When tetragonal BSi2As (I-42d, no. 122) is calculated with SOGGA, the volume is 16.0 Å³ per atom.
When Mg6BeSe3Te4 (R3m) is calculated with r²SCAN, the volume is 28.9 Å³ per atom.
We ran r²SCAN on orthorhombic BaYAgSe3 (Cmcm, no. 63) and found that its Debye characteristic temperature from elastic data is 226.4 K.
We ran r²SCAN on Mn2Co4Al3In3 (I4/mmm) (remark: without LO-TO splitting) and found that its maximum zone-center phonon frequency (no LO-TO splitting) is 288 1/cm.
We ran LAK on monoclinic In2NbVO8 (P2, no. 3) and found that its electron effective mass m* is 2.43 mₑ.
We ran rev-vdW-DF2 on BeS (P63/mmc) and found that its volume is 12.3 Å³ per atom.
We ran PBEsol on tetragonal TiNbZn2 (P4/mmm, no. 123) and found that its Debye characteristic temperature from elastic data is 389.9 K.
We ran PBEsol on tetragonal ScNb2Zn (P4/mmm, no. 123) and found that its lowest q = 0 optical phonon frequency ν_opt (minus sign if imaginary) is 143.9 1/cm.
When orthorhombic ScNiRh2B2 (Cccm, no. 66) is calculated with HSE06, the polycrystalline transverse sound velocity is 3.995 km s⁻¹ and the Debye characteristic temperature from elastic data is 582.5 K.
When hexagonal ordered Ba0.75Ca0.25 (P-6m2, no. 187) is calculated with PBEsol (remark: doubtful), the Fermi-surface average of vF is 1.955 10⁵ m/s.
We ran PBEsol on tetragonal SnSi6C7 (I-4m2, no. 119) and found that its heat of formation is -0.07 eV per atom.
We ran SCAN+rVV10 on rhombohedral Zr2V3Cr (R-3m, no. 166) and found that its volume is 15.8 Å³ per atom.
When Ca2AuB (R3m) is calculated with PBEsol, the (ρλ)_avg over directions is 17.59 10⁻¹⁶ Ω m², the resistivity–mean free path product in the basal plane is 14.44 10⁻¹⁶ Ω m², the νH is 0.326, the longitudinal wave velocity of the polycrystalline aggregate is 3.019 km s⁻¹, the polycrystalline transverse sound velocity is 1.535 km s⁻¹ and the Debye characteristic temperature from elastic data is 176.1 K.
When La2Ag4Zn3In (Amm2) is calculated with PBEsol, the density of states within about 0.4 eV of the Fermi energy is 0.661 states/eV per atom and the ω_max(Γ) of the simulation cell is 228.6 1/cm.
When monoclinic Ag3AuAl (Cm, no. 8) is calculated with PBEsol, the calculated density is 11.10 g cm⁻³, the ⟨dNN⟩ is 2.672 Å, the unit-cell parameter a is 9.713 Å, the lattice constant b is 3.059 Å, the unit-cell parameter c is 7.032 Å and the conventional-cell β is 128.3 degrees.
We ran r²SCAN on tetragonal Mo2Si (I4/mcm, no. 140) and found that its theoretical energy gap is 0.00 eV.
When orthorhombic ordered Mg0.5Zn0.5O (Pmc21, no. 26) is calculated with r2SCAN+D3(BJ)-ATM, the volume is 11.7 Å³ per atom.
We ran WC on β-Ga2O3 (+2% uniaxial strain along [010]) and found that its strain energy per atom is 3.341 meV/atom and its uniaxial tensile stress (negative in compression) is 4.836 GPa.
We ran optB88-vdW on trigonal GeBi4Te7 (P-3m1, no. 164) and found that its volume is 35.2 Å³ per atom.
We ran AM05 on AgCuF6 (R-3) (+2.4% biaxial strain in the (11-20) plane, other dimensions held) (remark: doubtful: a missing or small moment may come from starting with too little spin, or none) and found that its magnetic moment per atom is 0.00 Bohr magnetons per atom.
When tetragonal CaGeN (P4/nmm, no. 129) (+1% uniaxial strain along [001]) is calculated with HISS, the density of states within about 0.2 eV of the Fermi energy is 0.139 states/eV per atom, the strain energy per atom is 1.348 meV/atom and the uniaxial tensile stress (negative in compression) is 2.722 GPa.
When tetragonal Fe2Co4AlGaC2 (I4/mmm, no. 139) is calculated with r²SCAN, the magnetic moment per atom is 0.79 Bohr magnetons per atom.
We ran r²SCAN on orthorhombic ordered Cs0.2Na0.8Cl (Immm, no. 71) and found that its lowest q = 0 optical phonon frequency ν_opt (minus sign if imaginary) is -60.73 1/cm, its average electronic part of the relative permittivity is 2.398 and its n_avg (long-wavelength limit, mean over directions) is 1.548.
We ran HSE06 on rhombohedral Mn2GaB6 (R-3m, no. 166) (on the lattice of Al2GaB6) and found that its lowest q = 0 optical phonon frequency ν_opt (minus sign if imaginary) is 144.2 1/cm.
We ran MACE-MPA-0 (machine-learned potential) on trigonal Nb4Ti3Mo2 (P-3m1, no. 164) and found that its C44 is 35.44 GPa, its νH is 0.412, its longitudinal wave velocity of the polycrystalline aggregate is 4.982 km s⁻¹, its polycrystalline transverse sound velocity is 1.927 km s⁻¹ and its Debye characteristic temperature from elastic data is 252.3 K.
When tetragonal Nb5In (P4/mmm, no. 123) is calculated with PET-MAD-S 1.6 (machine-learned potential), the lowest q = 0 optical phonon frequency ν_opt (minus sign if imaginary) is 66.90 1/cm.
When orthorhombic TaZrWSi6 (Fmm2, no. 42) is calculated with PBEsol, the bulk elastic modulus is 182 GPa.
When tetragonal Sr3CaAu2Sb2 (P-4m2, no. 115) is calculated with LDA, the direction-averaged hole mass mh (harmonic mean) is 0.086 mₑ, the ω_max(Γ) of the simulation cell is 184.7 1/cm and the ΔH_mix relative to Sr2AuSb (Fm-3m) and Ca2AuSb (Fm-3m) is 10.04 meV/atom.
When hexagonal YLiO2 (P63/mmc, no. 194) is calculated with LDA, the direction-averaged hole mass mh (harmonic mean) is 1.310 mₑ.
We ran r2SCAN+rVV10 on rhombohedral PbSnTe2 (R3m, no. 160) (+2.4% uniaxial strain along [1-100], other dimensions held) and found that its strain energy per atom is 3.285 meV/atom and its uniaxial tensile stress (negative in compression) is 1.268 GPa.
When monoclinic Ti4Rh3Au5 (C2/m, no. 12) is calculated with WC, the density of states within about 0.4 eV of the Fermi energy is 1.034 states/eV per atom.
When wurtzite CdO (P63mc, no. 186) is calculated with MACE-MPA-0 (machine-learned potential), the volume is 17.0 Å³ per atom. When CdO (Fm-3m) is measured, the volume is 12.95 Å³/atom (diffraction).